{"formula": "beta-BiI", "sg": "No. 12", "case": "-0.5% (100) biaxial strain", "xc": "PET-OMAD-S+D3(BJ) (machine-learned potential)", "volume [Å³/atom]": 35.5, "lab value": "unstrained BiI (C2/m): volume 39.78 Å³/atom (diffraction)"}
{"formula": "TiMo2ReTe8", "sg": "No. 25", "xc": "rev-vdW-DF2", "volume [Å³/atom]": 25.4}
{"formula": "KAuTe5", "sg": "Ibam", "xc": "DFT-LDA", "remark": "doubtful: it relaxed to a cell whose proportions differ from the given one's by over 8%", "volume [Å³/atom]": 31.7}
{"formula": "W3MoSi8", "sg": "P2/m", "case": "-3.6% biaxial strain in the (010) plane", "xc": "DFT (PBEsol)", "volume [Å³/atom]": 12.6}